Computed values

r2SCAN+D3(BJ)-ATM predicts that Al4ZnAs4S (space group R3m) (biaxially strained by +2.4% in the (0001) plane) has an E_strained − E_unstrained of 12.91 meV atom⁻¹ and an avg. in-plane stress (+ = tension) of 3.770 GPa. PET-OMAD-S (machine-learned potential) gives PtCu3 (space group Cmmm) a V/N of 12.4 Å^3/atom. hybrid DFT (HSE06) gives ordered ZrAgAl0.25Ga0.75 (space group Imm2) a formation energy of -0.36 eV atom⁻¹. hybrid DFT (HSE06) gives ordered CaS0.5Se0.5 (space group R-3m) (uniaxial strain ∥ [0001]: +1.5%) a calculated band gap of 3.09 eV. hybrid DFT (HSE06) predicts that Cd2Au2YMg (space group P-3m1) (biaxially strained by +0.5% in the (0001) plane) has a softest optical mode frequency at q = 0 (negative if unstable) of 48.88 cm^-1. optB88-vdW predicts that Mo3Nb (space group P42/mmc) has a V/N of 16.6 Å^3/atom. hybrid DFT (HSE06) predicts that GeTe3 (space group P4/mmm) has a softest optical mode frequency at q = 0 (negative if unstable) of -105.6 cm^-1. PET-OMat-S (machine-learned potential) gives Al4NP2As (space group P-4m2) a V/N of 18.2 Å^3/atom. DFT (PBEsol) predicts that AlCuSr2 (space group R3m) (remark: without LO-TO splitting) has a highest Γ-point phonon frequency of 257 cm^-1. LDA (VWN) predicts that CoYSi (space group P4/nmm) has a net magnetization of 0.00 μ_B/atom. r2SCAN+D3(BJ)-ATM gives Sn3Si5GeC3 (space group Cm) (+1.5% biaxial strain in the (001) plane) a V/N of 18.6 Å^3/atom. PET-OMat-S (machine-learned potential) predicts that MgPd2Zr (space group Fm-3m) has a V/N of 17.6 Å^3/atom. HSEsol predicts that Mg3Zn3S4Se2 (space group P3m1) has a calculated smallest valence-to-conduction band gap at the same k-point of 2.743 eV. EAM (force field) predicts that AlPd7 (space group Fm-3m) has a v_L (polycrystal) of 4.665 km/s, a transverse sound velocity v_t of the polycrystalline aggregate of 2.064 km/s and a Θ_D (elastic) of 281.7 K. DFT (PBEsol) predicts that YBiOS2 (space group Ima2) has a transverse sound velocity v_t of the polycrystalline aggregate of 2.301 km/s and a Θ_D (elastic) of 282.2 K. r2SCAN+D3(BJ) gives GeGaAsS (space group P3m1) a calculated smallest valence-to-conduction band gap at the same k-point of 1.149 eV. DFT (r2SCAN) gives Ga2NSb (space group Cm) a V/N of 19.9 Å^3/atom. DFT (r2SCAN) gives TiSi3C4 (space group P3m1) (+0.8% uniaxial strain along [0001]) a softest optical mode frequency at q = 0 (negative if unstable) of 116.0 cm^-1, a κ_l,avg (300 K) of 138.0 W/m-K, a 300 K lattice thermal conductivity (LTC) transverse to the c axis of 180.0 W/m-K, a κ_L,c(300 K) of 53.84 W/m-K and a Tr(κ_L)/3 at 300 K with zero isotopic mass variance of 156.2 W/m-K. SevenNet-0 (machine-learned potential) predicts that ordered In0.5Ga1.5O3 (space group Cm) has a Γ-point frequency of the computational cell's topmost phonon branch of 679.5 cm^-1. DFT (PBEsol) gives VInO2 (space group R-3m) a softest optical mode frequency at q = 0 (negative if unstable) of 51.91 cm^-1. SevenNet-l3i5 (machine-learned potential) predicts that MgB2O4 (magnesium metaborate) (space group C2/c) has a softest optical mode frequency at q = 0 (negative if unstable) of 216.5 cm^-1. hybrid DFT (HSE06) gives GaScYN3 (space group P3m1) a calculated band gap of 1.82 eV. rev-vdW-DF2 gives ZrPdIn2 (space group P4/mmm) a density of states within about 0.2 eV of the Fermi energy of 0.425 states/eV per atom, an average v_F of 5.936 10⁵ m/s, a Hill shear modulus of 42.88 GPa, an E_VRH of 113.7 GPa, a c11 of 149.8 GPa and a c12 of 81.31 GPa. r2SCAN+rVV10 gives WF3 (tungsten trifluoride) (space group C2/m) (biaxially strained by +2.4% in the (001) plane) an a-axis length of 4.647 Å, a unit-cell edge length b of 8.043 Å, a cell parameter along the c axis of 5.355 Å, a ρ of 8.351 g/cc, a mean nearest-neighbour (NN) spacing of 2.064 Å and a minimum first-shell distance around W of 2.063 Å. optB88-vdW predicts that Sc3Te2Se (space group P-3m1) has a density of states within about 0.2 eV of the Fermi energy of 0.827 states/eV per atom. r2SCAN+D3(BJ)-ATM gives SnLa2MgO6 (space group R-3) (remark: without LO-TO splitting) a highest Γ-point phonon frequency of 690 cm^-1. Experiment gives SnLa2MgO6 (P21/c) a highest zone-centre phonon of 668.6 cm⁻¹ (powder, Raman). DFT (LDA) gives ScBrI2 (space group C2/m) (at 1.5 GPa) a calculated smallest valence-to-conduction band gap at the same k-point of 0.963 eV. DFT (r2SCAN) gives cubic calcium fluoride a formation energy of -4.25 eV atom⁻¹. In the lab, CaF2 (Fm-3m) shows a formation enthalpy of -1228 kJ/mol (fluorite, 298.15 K). DFT (r2SCAN) gives Hf3ScTi4As4 (space group I4mm) a V/N of 17.3 Å^3/atom. PBEsol on HSE06 bands + spin-orbit coupling gives Zn3CaO4 (space group R-3m) a direction-averaged μ_e at 300 K of 228.5 cm²/(V s), a basal-plane component of the electron mobility tensor at 300 K of 232.0 cm²/(V s) and an electron mobility (∥ c, 300 K) of 221.5 cm²/(V s). SCAN+rVV10 gives IrRuLaP2 (space group I-4m2) a calculated band gap of 0.00 eV. DFT (PBEsol) predicts that GaCsSe2 (space group C2/c) (remark: doubtful) has a conduction-band effective mass of 0.62 m₀.